Simulation summary

r2SCAN+U gives V2MoO4 in Imma, #74 a calculated min. direct gap of 0.47 eV.

r²SCAN predicts that MnFeAl in P6_3/mmc, #194 has a heat of formation of -0.17 eV per atom.

r²SCAN predicts that Ba6Si in Cmcm has a density of 3.65 g cm⁻³, a crystal binding energy relative to isolated atoms of 2.57 eV per atom and a density of states at the Fermi level of 0.74 per eV per atom.

r2SCAN+DMFT at 300 K with a fixed double counting, paramagnetic predicts that Co2Cu3 in R-3m, #166 (double counting: fixed, bands: r2scan, kelvin: 300) has an E_g (DMFT, paramagnetic) of 0.0 eV, a maximum persistent local magnetic moment along one axis in the paramagnetic state (DMFT) of 0.42 μ_B and a largest single-axis instantaneous local moment from dynamical mean-field theory of 1.53 μ_B.

r²SCAN gives SrNiC in C2/m a calculated E_g of 0.00 eV.

r2SCAN+rVV10 predicts that Y2Mn2Te5 in C2/m, #12 has a calculated E_g of 1.14 eV.

r2SCAN+rVV10 gives Cs6GaBi3 in P2_1/m, #11 a magnetization M of 0.00 μ_B/atom.

r2SCAN+rVV10 gives Cd2Zn5Fe2S10 in Pma2 a shear elastic modulus of 24 GPa and an E of 64 GPa.

r2SCAN+rVV10 gives GaNbSbO5 in Pbam a magnetization M of 0.00 μ_B/atom.

r²SCAN predicts that the (110) surface plane of D03 FeCo3 has a surface energy per unit area of 2.45 J m-2.

r2SCAN+U gives Ni2HfO5 in R32, #155 a maximum magnetic moment on an individual atom of 1.83 μ_B, a μ_0M of 0.00 T and an energy of the lowest non-ferromagnetic order relative to the ferromagnetic state of -87 meV per magnetic atom.

r²SCAN predicts that TiMn2Rh in I4/mmm, #139 has a calculated E_g of 0.00 eV.

a test of r2SCAN+U's magnetic order (no splitting calculated) predicts that MnFeF6 in P-1 (remark: not an altermagnet) has a HSE06-calculated average altermagnetic (AM) splitting of opposite-spin bands of 0.000 eV.

r²SCAN gives W2Re3C in P-6m2, #187 a heat of formation of 0.08 eV per atom.

r²SCAN predicts that Y2ZnGeO6 in I-42m, #121 has a heat of formation of -2.71 eV per atom.

r²SCAN gives the (0001) surface plane of ordered Hf0.5Ti0.5Mn2 in R3m, #160 a surface energy per unit area of 2.16 J m-2.

r2SCAN+rVV10 gives Sb2SiS6 in C2/c an E_exfol of 15.5 meV Å⁻².

GGA-PBEsol predicts that the (100) surface plane of LaScCo2C2 in P-4m2, #115 (nonmagnetic calculation) has a surface energy per unit area of 2.01 J m-2.

r2SCANh gives In2Se3 in Cc a heat of formation of -0.72 eV per atom. As measured, In2Se3 (hexagonal) has a formation enthalpy of -326.4 kJ/mol, or -0.6766 eV/atom (298 K).

r²SCAN predicts that the (102) surface of NaVS2 in I-42d has a surface energy per unit area of 0.50 J m-2.

r²SCAN predicts that Zr2MoN3 in Cmcm, #63 has a magnetization M of 0.00 μ_B/atom.

HSE06 gives Pt8ReO4(PO4)(SO4)6 in P-4, #81 a calculated SOC-corrected band gap of 1.90 eV.

r2SCAN+U gives Ni2OsO4 in I4_1/amd, #141 a volume per atom of 10.3 Å³ per atom.

r²SCAN predicts that Cu2V2O7 in Fdd2 has a shear elastic modulus of 30 GPa and an E of 81 GPa.

r2SCAN+U gives Ba2MnF7 in C2/m a heat of formation of -3.66 eV per atom.

r2SCAN, Reuss's bound at 300 K gives Rh4SbTe3 in P6_3/mmc, #194 a bulk modulus (Reuss bound) at 300 K calculated with r²SCAN of 130.6 GPa.

r²SCAN gives Ti3Ta2C4 in C2/m, #12 a heat of formation of -0.89 eV per atom.

isotropic Eliashberg theory in r2SCAN predicts that Th2NiC2 in I4/mmm, #139 has a T_c (iso. Eliashberg, r2SCAN) of 0.0 K.

a photovoltaic cell's simulation (drift-diffusion, with G0W0's gap and AMSET on r2SCAN's bands) gives chalcopyrite lithium indium ditelluride in I-42d, #122 (light: 520, lifetime: 1, gap: G0W0, bands: semilocal) a η_PV (520 nm laser illumination) of 0.00 %.

r²SCAN gives NaAl(CO3)2 in R-3, #148 a heat of formation of -2.09 eV per atom.

HSE06 predicts that La2MoO6 in R-3, #148 has a calculated E_g of 3.86 eV. Experiment gives La2MoO6 (I-42m) a band gap of 3.65 eV (powder, absorption edge from reflection spectrum).

r2SCAN+U gives Fe3RhO6 in Ia-3, #206 a volume per atom of 10.5 Å³ per atom.